Computed values

- trigonal ordered CuAl<sub>0.5</sub>Ga<sub>0.5</sub>O<sub>2</sub> (P312): SCAN (remark: doubtful: it includes the strain energy of another functional's geometry) relative energy E<sub>rel</sub> (reference: P-3m1 ordering) -4.881 meV/atom
- Mo2Se3Te (P3m1), -1.2% uniaxial strain along [11-20]: PBE+D3(BJ) E<sub>strain</sub> 1.645 meV/atom, σ<sub>uniaxial</sub> (tensile > 0) -2.056 GPa
- hexagonal close-packed Mg, -3.6% (11-20) biaxial strain: PBEsol DOS within ~0.2 eV of E<sub>F</sub> 0.390 states/eV per atom, mean biaxial stress (tension positive) -2.236 GPa
- geikielite (MgTiO<sub>3</sub>): PBEsol (remark: doubtful) effective mass of electrons 3.33 m₀
- monoclinic ZrPtS<sub>4</sub> (P2/m), -2% [010] uniaxial strain: PET-OMAD-S+D3(BJ) (machine-learned potential) volume per atom 18.2 Å3/atom
- orthorhombic ordered W<sub>0.5</sub>Mo<sub>0.5</sub>O<sub>3</sub> (Imma), uniaxial strain ∥ [001]: +3.6%, transverse dimensions constant: LDA E<sub>strain</sub> 8.586 meV/atom, σ<sub>uniaxial</sub> (tensile > 0) 5.558 GPa
- Ge3SSe2 (P-3m1): PBEsol Voigt–Reuss–Hill shear modulus 50.51 GPa, VRH-averaged elastic modulus E 121.5 GPa, c<sub>11</sub> 131.6 GPa, c<sub>12</sub> 27.45 GPa, c<sub>13</sub> 45.74 GPa, c<sub>33</sub> 112.3 GPa
- hexagonal WSi2 (P6222): LAK (remark: doubtful: it includes the strain energy of another functional's geometry) ΔE<sub>f</sub> -0.14 eV per atom; vs observed: WSi2 (I4/mmm): formation enthalpy -91.8 kJ/mol
- hcp La (P6<sub>3</sub>/mmc), +0.8% (0001) biaxial strain: PET-OMat-S (machine-learned potential) volume per atom 38.0 Å3/atom; vs observed: unstrained La (Fm-3m): volume 37.13 Å³/atom (diffraction)
- trigonal In<sub>2</sub>GaP<sub>3</sub> (P3m1), -0.75% [0001] uniaxial strain: HSE06@PBE theoretical VBM–CBM gap 1.34 eV
- monoclinic LaY<sub>3</sub>Pt<sub>4</sub>Bi<sub>4</sub> (Cm), -1.2% (001) biaxial strain: PBEsol longest La bond length in the first coordination shell 2.970 angstrom, strain perpendicular to the (001) plane 1.074 %
- monoclinic Ge<sub>3</sub>Hf<sub>3</sub>N<sub>8</sub> (Pm): MACE-MPA-0 (machine-learned potential) lowest zone-centre optic mode frequency (negative when imaginary) 59.21 cm⁻¹
- hexagonal SrAuAs (P6<sub>3</sub>/mmc): vdW-DF-C09 lowest zone-centre optic mode frequency (negative when imaginary) 41.54 cm⁻¹
- tetragonal SrMnO<sub>3</sub> (I4/mcm): PBEsol a-axis length 5.336 angstrom, c-axis length 7.550 angstrom, volumetric mass density 5.888 g/cm3, mean NN distance 2.038 angstrom
- orthorhombic ordered Sn<sub>0.75</sub>Si<sub>0.25</sub>O<sub>2</sub> (Cmmm), under 10 GPa pressure: SevenNet-l3i5 (machine-learned potential) volume per atom 10.8 Å3/atom
- monoclinic Zr<sub>4</sub>Nb<sub>3</sub>N<sub>7</sub> (C2/m): PET-MAD-S 1.6 (machine-learned potential) incompressibility 228 GPa